crystal & space group & case & expt. & method & remark & result \\
\hline
VNbS$_{4}$ & P-6m2 & -1.2% biaxial strain in the (0001) plane & - & DFT (LDA) & - & magnetization M 0.1 μ_B/atom \\
HfAlN & P31m & - & - & MACE-MPA-0 (machine-learned potential) & - & Voigt–Reuss–Hill shear modulus 57.94 GPa; Young's modulus (Voigt–Reuss–Hill average) 156.3 GPa; elastic stiffness constant C$_{11}$ 244.8 GPa; elastic stiffness constant C$_{12}$ 125.0 GPa; elastic stiffness constant C$_{13}$ 128.3 GPa; elastic stiffness constant C$_{33}$ 301.6 GPa \\
HgZnS2 & P3m1 & +1% biaxial strain in the (11-20) plane & - & DFT (r2SCAN) & - & V/N 23 Å^3/atom \\
ordered Hf$_{0.25}$Zr$_{0.75}$N & P4/mmm & - & - & PET-MAD-S 1.6 (machine-learned potential) & without LO-TO splitting & highest phonon wavenumber at q = 0 (without LO–TO splitting) 488 cm^-1 \\
cubic CsO$_{4}$Cl & - & +0.8% biaxial strain in the (001) plane & - & PET-MAD-S 1.6 (machine-learned potential) & without LO-TO splitting & highest phonon wavenumber at q = 0 (without LO–TO splitting) 1079 cm^-1 \\
L10 CoPt & P4/mmm & - & ordered moment = 1.7 μB (for Co, on a powder) & DFT-PBEsol & - & DOS near E$_{F}$ (about ±0.2 eV) 1.106 states/eV per atom; mean magnitude of the group velocity on the Fermi surface 3.952 10⁵ m/s; spin polarization ratio near the Fermi energy -61.50 %; largest atomic spin magnetic moment 1.827 μB \\
WSeTe & - & sheet & - & HSE06@PBE & - & IP 4.9 eV \\
NaLaTi2O6 & P4/mmm & - & - & DFT-PBEsol & - & enthalpy of formation -3.1 eV/atom \\
δ-MoN & P6$_{3}$mc & -1% uniaxial strain along [1-100] & - & PET-MAD-S 1.6 (machine-learned potential) & doubtful: the cells may differ in a second way, such as a distortion that only some of them made, so their differences needn't come from the stated change & strain energy -8.552 meV per atom; applied uniaxial stress (σ > 0 for tension) -2.304 GPa \\
Pb2ZrHfO6 & Pmm2 & - & - & MACE-MPA-0+D3(BJ) (machine-learned potential) & - & enthalpy of formation -2.7 eV/atom \\
CuGaSi & P4/nmm & -4.5% biaxial strain in the (001) plane & - & DFT-PBE & - & a 4.030 Å; lattice parameter c 5.886 Å; ρ 5.604 g/cm3; average nearest-neighbour interatomic distance 2.471 Å; minimum distance from Si to its nearest neighbors 2.419 Å; maximum distance from Si to its first-shell neighbors 2.577 Å \\
MnCl$_{2}$ & C2/m & +2.4% biaxial strain in the (001) plane & - & hybrid DFT (HSE06) & - & theoretical VBM–CBM gap 5.0 eV \\